Computed values

cubic RuWSi (space group F-43m)
functional: PET-OMat-S (machine-learned potential)
remark: without LO-TO splitting
ω<sub>max</sub>(Γ): 301 cm-1

RbSe2 (space group I4/mmm)
functional: PBEsol
remark: without LO-TO splitting
ω<sub>max</sub>(Γ): 317 cm-1

PdNiSi4 (space group R-3m)
functional: PET-OMat-S (machine-learned potential)
remark: without LO-TO splitting
ω<sub>max</sub>(Γ): 336 cm-1

antiperovskite Sc3InC (space group Pm-3m)
functional: r2SCAN
remark: without LO-TO splitting
ω<sub>max</sub>(Γ): 454 cm-1

wurtzite GaN (space group P63mc)
functional: PBEsol
remark: without LO-TO splitting
ω<sub>max</sub>(Γ): 678 cm-1
expt.: highest zone-centre phonon = 692 cm⁻¹ (300 K, inelastic x-ray scattering)

NbMo3 (space group Cmmm)
functional: PBEsol
remark: without LO-TO splitting
ω<sub>max</sub>(Γ): 262 cm-1

D019 trititanium aluminide, external pressure of 4.5 GPa
functional: PET-OMAD-S (machine-learned potential)
remark: without LO-TO splitting
ω<sub>max</sub>(Γ): 345 cm-1

B2 RuZr, +1.5% isotropic strain within the (001) plane
functional: PET-MAD-S 1.6 (machine-learned potential)
remark: without LO-TO splitting
ω<sub>max</sub>(Γ): 161 cm-1

B2 MoW (space group Pm-3m)
functional: revPBE
remark: without LO-TO splitting
ω<sub>max</sub>(Γ): 176 cm-1

rhombohedral GaIn<sub>3</sub>N<sub>4</sub> (space group R-3m)
functional: PBEsol
remark: without LO-TO splitting
ω<sub>max</sub>(Γ): 561 cm-1

cubic Si<sub>3</sub>NbN<sub>4</sub> (space group Pm-3m)
functional: r2SCAN
remark: without LO-TO splitting
ω<sub>max</sub>(Γ): 520 cm-1

cubic Ga<sub>2</sub>Li (space group Fm-3m)
functional: PBE
remark: without LO-TO splitting
ω<sub>max</sub>(Γ): 396 cm-1

cubic ZnIr<sub>2</sub>Zr (space group Fm-3m)
functional: PBEsol
remark: without LO-TO splitting
ω<sub>max</sub>(Γ): 218 cm-1

B1 lanthanum monotelluride, -3% isotropic strain within the (111) plane
functional: PBEsol
remark: without LO-TO splitting
ω<sub>max</sub>(Γ): 164 cm-1

B2 InLa
functional: PBEsol
remark: without LO-TO splitting
ω<sub>max</sub>(Γ): 104 cm-1

elpasolite cesium sodium yttrium fluoride
functional: PBEsol
remark: without LO-TO splitting
ω<sub>max</sub>(Γ): 470 cm-1
expt.: highest zone-centre phonon = 468 cm⁻¹

tetragonal AlAg (space group I4<sub>1</sub>/amd)
functional: PET-OMAD-S (machine-learned potential)
remark: without LO-TO splitting
ω<sub>max</sub>(Γ): 289 cm-1

rock-salt magnesium sulfide
functional: PET-OMAD-S (machine-learned potential)
remark: without LO-TO splitting
ω<sub>max</sub>(Γ): 250 cm-1
expt.: highest zone-centre phonon = 240 cm⁻¹ (infrared spectroscopy)

rhombohedral TiZrSi (space group R3m)
functional: PBEsol
remark: without LO-TO splitting
ω<sub>max</sub>(Γ): 400 cm-1

Ta2RuAl (space group I4/mmm)
functional: PBEsol
remark: without LO-TO splitting
ω<sub>max</sub>(Γ): 340 cm-1

hcp lutetium
functional: r2SCAN
remark: without LO-TO splitting
ω<sub>max</sub>(Γ): 128 cm-1

fluorite-type LaH2 (space group Fm-3m), +1% biaxial strain in the (001) plane, other dimensions held
functional: r2SCAN
remark: without LO-TO splitting
ω<sub>max</sub>(Γ): 943 cm-1

wurtzite cadmium telluride (space group P6<sub>3</sub>mc)
functional: PBEsol
remark: without LO-TO splitting
ω<sub>max</sub>(Γ): 145 cm-1
expt.: CdTe (F-43m): highest zone-centre phonon = 141 cm⁻¹ (Raman scattering)

tetragonal Al<sub>2</sub>AsSb (space group P-4m2), +2% (001) biaxial strain, out-of-plane dimension fixed
functional: rSCAN
remark: without LO-TO splitting
ω<sub>max</sub>(Γ): 349 cm-1

cubic TaW<sub>7</sub> (space group Pm-3)
functional: r2SCAN
remark: without LO-TO splitting
ω<sub>max</sub>(Γ): 239 cm-1

cubic NaH (sodium hydride) (space group Fm-3m), external pressure of 3 GPa
functional: PBE
remark: without LO-TO splitting
ω<sub>max</sub>(Γ): 602 cm-1
expt.: NaH (Fm-3m) at ambient pressure: highest zone-centre phonon = 500.3 cm⁻¹ (powder, zone-centre TO phonon)

ZnGeN2 (space group R-3m)
functional: MACE-MPA-0 (machine-learned potential)
remark: without LO-TO splitting
ω<sub>max</sub>(Γ): 524 cm-1
expt.: ZnGeN2 (Pna21): highest zone-centre phonon = 785.9 cm⁻¹ (single crystal, polarized micro-Raman)

hexagonal ZnKAs (space group P-6m2)
functional: PBEsol
remark: without LO-TO splitting
ω<sub>max</sub>(Γ): 245 cm-1

B2 RuTi
functional: PBEsol
remark: without LO-TO splitting
ω<sub>max</sub>(Γ): 229 cm-1

cubic K2SiF6 (space group Fm-3m), at 9 GPa
functional: PBEsol
remark: without LO-TO splitting
ω<sub>max</sub>(Γ): 754 cm-1
expt.: K2SiF6 (Fm-3m) at ambient pressure: highest zone-centre phonon = 740 cm⁻¹ (powder, infrared absorption in Nujol mull)

trigonal NbTaSi (space group P3m1)
functional: PBEsol
remark: without LO-TO splitting
ω<sub>max</sub>(Γ): 423 cm-1

HfTaC2 (space group P4/mmm)
functional: PBEsol
remark: without LO-TO splitting
ω<sub>max</sub>(Γ): 646 cm-1